* TiO2-II (space group Pbcn): rev-vdW-DF2 mh* (harmonic average over directions) 1.082 m₀ [measured: TiO2 (anatase, I41/amd): hole mass 0.8 m_e]
* GeO8Si3 (space group C2): MACE-MPA-0 (machine-learned potential) atomic volume 16 Å^3/atom
* AgAu (space group P-6m2): PET-OMAD-S (machine-learned potential) formation enthalpy 0.0 eV per atom [measured: Ag0.5Au0.5 (alloy, Fm-3m): formation enthalpy -0.95 kcal/mol (solid solution)]
* PtSi4Ta2W (space group Pm): PET-OMat-S (machine-learned potential) formation enthalpy -0.2 eV per atom
* BiCa2O6Ta (space group P21/c): PBEsol formation enthalpy -2.6 eV per atom
* Ge5Si9 (space group R3m), (10-10) plane strained biaxially by -1.5%: PBE theoretical minimum vertical band gap 0.708 eV
* O6Os2Rb β-pyrochlore, (001) plane strained biaxially by -2.25%: PBEsol atomic volume 14 Å^3/atom [measured: unstrained O6Os2Rb (Fd-3m): volume 14.34 Å³/atom (2 K, diffraction)]
* TiMoN2 (space group P-6m2): PET-MAD-S 1.6 (machine-learned potential) atomic volume 10 Å^3/atom